DFT results

Within GFN1-xTB (tight binding), WMoS₂Se₂ (space group P6̄m2, no. 187) (-2% uniaxial strain along [1-100]) is found to have a V/N of 18.0 Å³/atom.

When LiPdAl2 (Fm-3m) is measured, the volume is 13.81 Å³/atom (diffraction). LiPdAl₂ (space group Fm3̄m, no. 225) was studied in DFT-PBE, where its V/N equals 14.4 Å³/atom.

TaNbVN₃ (space group Pm, no. 6) (+2.4% biaxial strain in the (100) plane) was studied in MACE-MPA-0 (machine-learned potential), where its V/N equals 10.6 Å³/atom.

Within DFT-r2SCAN, La₂ScAlO₆ (space group C2/m, no. 12) is found to have a V/N of 12.1 Å³/atom.

Within MACE-MPA-0 (machine-learned potential), V2SiN2S2 (space group P-6m2) (-1.6% biaxial strain in the (0001) plane) is found to have a V/N of 11.4 Å³/atom.

Within DFT-r2SCAN, tetragonal perovskite SrTaNO₂ (+3% biaxial strain in the (100) plane) is found to have a V/N of 13.5 Å³/atom.

Within revPBE+D3(BJ), Li3Ge (space group Fm-3m) is found to have a V/N of 13.2 Å³/atom.

SnSiO₄ (space group Cmmm, no. 65) (-1% uniaxial strain along [100]) was studied in DFT-r2SCAN, where its V/N equals 9.8 Å³/atom.

Within DFT (LDA), TaTiSe₂Te₂ (space group P3m1, no. 156) is found to have a V/N of 23.1 Å³/atom.

In experiments on unstrained Al2O3 (R-3c), the volume is 8.49 Å³/atom (298 K, diffraction). Within PET-MAD-S 1.6+D3(BJ) (machine-learned potential), Al₂O₃ (space group R3m, no. 160) (+1.2% uniaxial strain along [0001]) is found to have a V/N of 9.1 Å³/atom.

CdHg₄Se₅ (space group I4̄m2, no. 119) was studied in MACE-MPA-0+D3(BJ) (machine-learned potential), where its V/N equals 29.6 Å³/atom.

Co₆TiSiGe₅ (space group P6mm, no. 183) (+0.75% uniaxial strain along [0001]) was studied in DFT-PBEsol, where its V/N equals 12.3 Å³/atom.

Experiment gives Al2SiO5 (P-1) a volume of 9.19 Å³/atom (diffraction). Al₂SiO₅ (space group C2/c, no. 15) was studied in DFT-PBEsol, where its V/N equals 8.5 Å³/atom.

Experiment gives unstrained SrNbO3 (Pnma) a volume of 13.07 Å³/atom (diffraction). Within WC, cubic perovskite SrNbO₃ (+0.5% biaxial strain in the (001) plane) is found to have a V/N of 13.2 Å³/atom.

Within DFT-PBEsol, HfZrN₂ (space group Pmmn, no. 59) (-1% biaxial strain in the (001) plane) is found to have a V/N of 11.4 Å³/atom.

When unstrained SiO2 (P63/mmc) is measured, the volume is 15.23 Å³/atom (diffraction). β-tridymite SiO2 (space group P63/mmc) (-1.6% biaxial strain in the (10-10) plane) was studied in DFT-PBE, where its V/N equals 17.3 Å³/atom.

CsAu₃O₂ (space group P3̄m1, no. 164) was studied in PBEsol+U (remark: doubtful: it relaxed to a cell whose proportions differ from the given one's by over 8%), where its V/N equals 23.9 Å³/atom.

Bi₂FeAlO₆ (space group P4/mmm, no. 123) (at 6 GPa) was studied in SevenNet-l3i5 (machine-learned potential), where its V/N equals 11.0 Å³/atom.

Within DFT-PBEsol, CoCdB2 (space group Amm2) (at 7.5 GPa) is found to have a V/N of 10.2 Å³/atom.

Within PET-OMat-S (machine-learned potential), VS₂ (space group P4₂/mnm, no. 136) is found to have a V/N of 17.6 Å³/atom.

AlInN₂ (space group P2/m, no. 10) (P2/m order with 56% unlike pairs) was studied in PET-OMAD-S (machine-learned potential), where its V/N equals 10.5 Å³/atom.

Measurements on unstrained Na3SbSe4 (I-43m) find a volume of 26.38 Å³/atom (diffraction). cubic Na₃SbSe₄ (-1.2% biaxial strain in the (001) plane) was studied in DFT-PBEsol, where its V/N equals 26.0 Å³/atom.

SrCu2P2O6 (space group I4/mcm) was studied in MACE-MPA-0 (machine-learned potential), where its V/N equals 14.3 Å³/atom.

Experimentally, unstrained LuBO3 (R-3c) has a volume of 11.31 Å³/atom (diffraction). Within DFT-r2SCAN, calcite LuBO3 (space group R-3c) (+1% biaxial strain in the (0001) plane) is found to have a V/N of 11.4 Å³/atom.